First-principles data

Compound & Space group & System & Functional & Remark & Result & measured \\
\hline
Mg2CdZnO4 & R-3m & +2% uniaxial strain parallel to [0001] & PBEsol & - & energy relative to the unstrained cell 2.974 meV/atom; uniaxial stress, positive in tension 4.961 GPa & - \\
Fr2AgGaF6 & Fm-3m & (111) biaxial strain, ε∥ = +1.5%, ε⊥ = 0 & HSE03 & - & calculated band gap 4.6 eV & - \\
Ca2AuIn3 & Cm & - & PBEsol & - & longitudinal speed of sound in a polycrystal 3.570 km/s; transverse speed of sound in a polycrystal 1.955 km/s; elastic Debye temperature 222.6 K & - \\
ordered CaS0.5Te0.5 & R-3m & - & PBEsol & without LO-TO splitting & highest zone-center phonon frequency 247 cm-1 & - \\
GeSi3C6 & Cm & - & HSE06 & - & lowest optical phonon at the zone centre (negative if imaginary) 160.2 cm⁻¹ & - \\
NbWTiC3 & Amm2 & - & MS-B86bl & - & density of states within about 0.2 eV of the Fermi level 0.631 states/eV per atom & - \\
V6AlSn & Pm-3 & - & WC & - & density of states within about 0.2 eV of the Fermi level 1.776 states/eV per atom & - \\
ordered Ga0.5Al0.5P & R3m & - & r2SCAN & - & lattice constant a 3.862 Å; lattice constant c 18.92 Å; density 3.234 g/cm³; mean distance to the nearest neighbour 2.365 Å; shortest distance from Ga to its first shell of neighbours 2.366 Å; longest distance from Ga to its first shell of neighbours 2.366 Å & - \\
CsRb2Br3 & P-3m1 & lattice parameters set to CsRb2Cl3 values & N12 & without LO-TO splitting & highest zone-center phonon frequency 121 cm-1 & - \\
InGa3PAs3 & Pmm2 & - & PBEsol & - & formation energy -0.3 eV/atom & - \\
cadmium stannate & Pbam & +2.25% axial strain along [001] at fixed cross-section & PET-MAD-S 1.6+D3(BJ) (machine-learned potential) & - & energy relative to the unstrained cell 5.319 meV/atom; uniaxial stress, positive in tension 5.889 GPa & - \\
ordered Cd0.5Hg0.5Te & P-4m2 & - & r2SCAN & - & lattice constant a 4.648 Å; lattice constant c 6.548 Å; density 6.669 g/cm³; mean distance to the nearest neighbour 2.841 Å & - \\
cotunnite-type stannous chloride & - & - & rVV10 & - & lowest optical phonon at the zone centre (negative if imaginary) 25.51 cm⁻¹ & - \\
γ′-trinickel aluminide & - & (110) biaxial strain, ε∥ = +3.6%, ε⊥ = 0 & r2SCAN & - & density of states within about 0.2 eV of the Fermi level 0.592 states/eV per atom; mean Fermi velocity 2.980 10⁵ m/s; spin polarisation near the Fermi level -61.79 %; largest spin moment on one atom 0.372 μB; energy relative to the unstrained cell 39.23 meV/atom; mean in-plane stress, positive in tension 14.52 GPa & unstrained Ni3Al (cubic Cu3Au type (L1_2), Pm-3m): ordered moment = 0.075 μB (for Ni, magnetisation) \\
Y2CN2O2 & P6_3/mmc & +2.25% axial strain along [0001] at fixed cross-section & r2SCAN & - & energy relative to the unstrained cell 5.295 meV/atom; uniaxial stress, positive in tension 5.324 GPa & - \\
V2MoRe & F-43m & - & r2SCAN & - & volume 14 Å³/atom & - \\